Compound; Space group; System; Method; Remark; Result; experiment
Ba2PbSnO6; Fm-3m; -; DFT (PBE); doubtful; "Hill-averaged shear modulus G_H 72.97 GPa; E_VRH 180.4 GPa; elastic stiffness coefficient c11 219.3 GPa; elastic stiffness coefficient c12 61.01 GPa; elastic stiffness coefficient c44 69.11 GPa; ν_VRH 0.236"; -
Sn2STe; Pm; +1.5% biaxial strain in the (010) plane, other dimensions held; PET-OMAD-S (machine-learned potential); -; average of the two in-plane principal stresses (tension taken as positive) 0.911 GPa; -
SnTe5; Cmcm; -; hybrid DFT (HSE06); -; calculated energy gap 0.00 eV; -
Li2VNbO6; R3; -; PBE+U; -; directional harmonic mean hole mass ⟨1/m_h*⟩⁻¹ 2.473 m_e; -
B2 TiRu; Pm-3m; -; WC; -; mean atomic volume 14.2 A^3/atom; volume 14.47 Å³/atom (diffraction)
Y2NiCoO6; P-6m2; -; DFT (PBEsol); not the ground state; enthalpy of formation -2.20 eV/atom; -
Ta2O5; Pbam; -; MACE-MPA-0+D3(BJ) (machine-learned potential); doubtful: it relaxed to a cell whose proportions differ from the given one's by over 8%; mean atomic volume 16.6 A^3/atom; Ta2O5 (Pmmm): volume 12.73 Å³/atom (diffraction)
Re2FeB2; P4/mbm; -; DFT (LDA); doubtful: it includes the strain energy of another functional's geometry; enthalpy of formation -0.30 eV/atom; -
wurtzite Si0.5Ge0.5; -; -1.2% uniaxial strain along [0001]; DFT (PBE); -; mean transverse strain ε_trans 0.159 %; -
W2Mo2GeSi7; P4mm; +2.4% biaxial strain in the (001) plane, other dimensions held; PET-OMat-S (machine-learned potential); -; "ΔE vs. the undeformed cell 22.59 meV atom⁻¹; average of the two in-plane principal stresses (tension taken as positive) 10.33 GPa"; -
BiSbSe3; -; two-dimensional (2D) nanosheet; HSE06@PBE; -; calculated energy gap 1.12 eV; -
Bi2S2Te; I41md; -; DFT (LDA); doubtful: it includes the strain energy of another functional's geometry; enthalpy of formation -0.07 eV/atom; -
MgZn5O6; P3m1; +0.8% biaxial strain in the (10-10) plane; vdW-DF; doubtful: the differences between the cells may be largely numerical noise or rounding; directional harmonic mean hole mass ⟨1/m_h*⟩⁻¹ 0.728 m_e; -
AuCuSn2; Pmma; -3% uniaxial strain along [010]; DFT (PBE); -; "first-shell Au bond distance (max.) 2.960 angstrom; mean transverse strain ε_trans 1.113 %"; -
Zr2Nb3C2N3; I4mm; -1.5% biaxial strain in the (100) plane; DFT (PBE); -; mean atomic volume 11.4 A^3/atom; -
Zn4S2SeTe; P3m1; P3m1 order with 40% unlike pairs; Stillinger-Weber (force field); -; mean atomic volume 23.0 A^3/atom; -